Simulation summary

GGA-PBE gives Al₃InN₂As₂ [P3m1] (P3m1 order with 22% unlike pairs) a volume of 17.9 A^3/atom.
GGA-PBE gives Co3Mn [Pm-3m] (-0.5% biaxial strain in the (001) plane) (remark: doubtful) a volume of 10.3 A^3/atom.
GGA-PBE predicts that Ba₃ZnP₂S [P4/mmm] has a volume of 34.0 A^3/atom.
rev-vdW-DF2 gives 3R-molybdenum(IV) selenide a volume of 21.1 A^3/atom.
MACE-MPA-0 (machine-learned potential) gives Fe₂CoPt₃Ni₂ [Pmm2] a volume of 13.2 A^3/atom.
GGA-PBE predicts that LuYO₃ [P3m1] has a volume of 13.4 A^3/atom.
GGA-PBEsol gives ordered CdS₀.₆Se₀.₄ [R3m] a volume of 26.1 A^3/atom.
r²SCAN predicts that TiAl (titanium monoaluminide) [P4/nmm] has a volume of 16.3 A^3/atom.
Experimentally, unstrained ZrO2 (P42/nmc) has a volume of 11.13 Å³/atom (diffraction). rigid-ion Morse (force field) gives tetragonal zirconium(IV) oxide (+3% uniaxial strain along [001]) (remark: doubtful: this method may have relaxed the cell to another structure than the given one) a volume of 11.2 A^3/atom.
Measurements on unstrained MnZn (Pm-3m) find a volume of 14.47 Å³/atom (diffraction). r²SCAN gives MnZn [Pm-3m] (+1% biaxial strain in the (110) plane) (remark: doubtful) a volume of 14.6 A^3/atom.
r²SCAN gives LuNi₄P₂ [P4₂/mnm] (-0.75% biaxial strain in the (100) plane) a volume of 12.3 A^3/atom.
As measured, Al (Fm-3m) has a volume of 16.60 Å³/atom (diffraction). EAM (force field) predicts that fcc aluminium has a volume of 16.4 A^3/atom.
GGA-PBEsol predicts that PtPd₂Ni₅Si₈ [Pm] (-1.5% biaxial strain in the (100) plane) has a volume of 12.7 A^3/atom.
PBEsol+D3 gives Sb4SeTe5 [Cm] a volume of 30.3 A^3/atom.
EAM (force field) gives Co3NiCu2 [Cm] (+1% uniaxial strain along [010]) a volume of 11.4 A^3/atom.
LDA predicts that Li₇Cu₂N₃ [R-3m] has a volume of 10.3 A^3/atom.
Experimentally, unstrained NiFe (P4/mmm) has a volume of 11.49 Å³/atom (diffraction). optB88-vdW predicts that tetrataenite (NiFe) (+1.5% uniaxial strain along [100]) has a volume of 11.3 A^3/atom.
rSCAN predicts that Al₃PAs₂ [Cmc2₁] has a volume of 22.1 A^3/atom.
As measured, unstrained Ti (P63/mmc) has a volume of 17.66 Å³/atom (diffraction). GFN1-xTB (tight binding) predicts that Ti (titanium) [Fm-3m] (-1.5% biaxial strain in the (110) plane) has a volume of 18.0 A^3/atom.
In the lab, KLaTiO4 (P4/nmm) at ambient pressure shows a volume of 14.20 Å³/atom (298 K, diffraction). PET-OMat-S (machine-learned potential) predicts that layered perovskite KLaTiO₄ (at 7.5 GPa) has a volume of 13.6 A^3/atom.
GGA-PBE predicts that VMoC₂ [P4/mmm] (+1.5% biaxial strain in the (110) plane) has a volume of 10.0 A^3/atom.
LDA gives Mg2AsBr [R-3m] (-1% biaxial strain in the (10-10) plane) a volume of 21.8 A^3/atom.
PET-OMat-S (machine-learned potential) gives HfTi₂ [C2/m] a volume of 19.1 A^3/atom.
SevenNet-0 (machine-learned potential) predicts that CdZnIn₄O₈ [F-43m] has a volume of 13.9 A^3/atom.